DFT results

Calculations on Sr3AsBi (Pm-3m) with PBEsol yield a crystallographic density D_x of 4.653 g cm⁻³, an average nearest-neighbor distance ⟨d_NN⟩ of 3.140 Å, a unit-cell parameter a of 5.800 Å and an average of the 6 shortest interatomic distances from the As site of 2.900 Å. Calculations on Eu2Rh5B4 (Fmmm) with PBE+U yield a formation energy of -0.58 eV per atom. Calculations on cubic perovskite KCdF3 with MS2 yield a m_e* of 0.45 m_0. Calculations on Mg6LuSc (P-6m2) (strained +1.8% in shear between [11-20] and [0001]) with r2SCAN yield a DOS near E_F (about ±0.2 eV) of 0.802 states/eV per atom. Calculations on WHf3Te8 (Imm2) with rev-vdW-DF2 yield a crystallographic density D_x of 8.371 g cm⁻³, an average nearest-neighbor distance ⟨d_NN⟩ of 2.837 Å, a unit-cell parameter a of 3.776 Å, a b of 27.79 Å, a c-axis lattice parameter of 6.579 Å and an average of the 6 shortest interatomic distances from the Hf site of 2.883 Å. With LDA, we obtain for CuTlO2 (P6_3/mmc) (remark: doubtful) a DOS near E_F (about ±0.2 eV) of 0.235 states/eV per atom. Calculations on La2FeAlO6 (Pmmm) with vdW-DF-C09 (remark: doubtful) yield a largest single-site spin moment (m_max) of 2.147 μB. Experiment gives AlAs (F-43m) a volume of 22.67 Å³/atom (diffraction). With r2SCAN+D3(BJ), we obtain for wurtzite AlAs a V/N of 22.6 Å3/atom. Calculations on Li2TaNbO6 (R3) (+3% (0001) biaxial strain) with GLLB-SC yield a theoretical E_g (direct) of 6.570 eV. With PBEsol, we obtain for Co3Ni4Cu3 (P3m1) (+2% (0001) biaxial strain) a V/N of 11.0 Å3/atom. Calculations on SiGe5N8 (Pm) (+2% biaxial strain in the (001) plane) with PBE yield a V/N of 12.8 Å3/atom. With PBE, we obtain for YAlN2 (C2/m) a bulk elastic modulus of 121 GPa. With PBE, we obtain for VCrN2 (Pmm2) a formation energy of -0.85 eV per atom. With PBE, we obtain for Ga2PAs (P-4m2) a formation energy of -0.38 eV per atom. Calculations on Pb4GeSn3 (P2) (-1% uniaxial strain along [001]) with PET-OMat-S (machine-learned potential) yield a V/N of 38.2 Å3/atom. Calculations on a sheet of LuTaS2Se2 (-0.5% biaxial strain in its plane) with RPBE yield a theoretical energy band gap of 0.00 eV. Calculations on SnSiC2 (P3m1) with LDA yield a V/N of 12.6 Å3/atom. As measured, SrTiO3 (Pm-3m) has a formation enthalpy of -1672.4 kJ/mol (298 K). Calculations on cubic SrTiO3 (Pm-3m) (started as Pmmm) with LDA yield a formation energy of -3.60 eV per atom. With PBE, we obtain for MnPd (P6_3/mmc) (remark: not the ground state) a crystallographic density D_x of 8.750 g cm⁻³, an average nearest-neighbor distance ⟨d_NN⟩ of 2.706 Å, a unit-cell parameter a of 2.876 Å, a c-axis lattice parameter of 8.548 Å and an average of the 12 shortest interatomic distances from the Mn site of 2.791 Å. With PBE+rVV10L, we obtain for NbWV2Ge8 (Pmmm) a theoretical energy band gap of 0.00 eV. With PBE+D3(BJ), we obtain for Janus SnSSe (P3m1) a unit-cell parameter a of 3.755 Å, a c-axis lattice parameter of 5.905 Å, a crystallographic density D_x of 5.292 g cm⁻³, an average nearest-neighbor distance ⟨d_NN⟩ of 2.644 Å, a distance from tin to the closest atom in its first coordination shell of 2.616 Å and a longest Sn–X distance (X = first-shell neighbor) of 2.699 Å. With PBE, we obtain for PbGeSSe (R3m) (remark: doubtful: it includes the strain energy of another functional's geometry) a formation energy of -0.35 eV per atom. Calculations on ferroelectric NaNO2 with PBE yield a m_e* of 3.28 m_0. Calculations on In3Al2BN6 (P31m) (+0.5% uniaxial strain along [0001]) with PBE0@PBE yield a theoretical energy band gap of 2.43 eV. With MACE-MPA-0 (machine-learned potential), we obtain for SrCa2Ni3O6 (Cmmm) a Voigt–Reuss–Hill shear modulus of 56.60 GPa and an E_Hill of 138.6 GPa. Calculations on MgZnGa4O8 (F-43m) with PBE yield a formation energy of -1.95 eV per atom. Calculations on Fe6PtMn (P4/mmm) with PET-OMat-S (machine-learned potential) yield a V/N of 12.1 Å3/atom. Calculations on RuNiAl2 (P4/mmm) (+0.8% uniaxial strain along [001]) with RPBE yield a V/N of 13.2 Å3/atom. Calculations on HfZrTiN3 (P3m1) (+2.25% (0001) biaxial strain) with PBEsol yield a V/N of 11.1 Å3/atom. With r2SCAN, we obtain for Ag2AlInTe4 (I-4) (-0.8% biaxial strain in the (001) plane) a unit-cell parameter a of 6.390 Å, a c-axis lattice parameter of 12.60 Å, a crystallographic density D_x of 5.600 g cm⁻³, an average nearest-neighbor distance ⟨d_NN⟩ of 2.695 Å, a distance from aluminum to the closest atom in its first coordination shell of 2.634 Å and a longest Al–X distance (X = first-shell neighbor) of 2.634 Å. Calculations on Li2PbMgAsPO8 (P3) with revPBE+D3(BJ) yield a m_e* of 0.75 m_0. Calculations on Mg4VN4 (P-43m) (+1.2% biaxial strain in the (001) plane) with r2SCAN+rVV10 yield a DOS near E_F (about ±0.2 eV) of 0.311 states/eV per atom, a spin polarisation of the electronic states near the Fermi level of 100 % and a largest single-site spin moment (m_max) of 1.126 μB.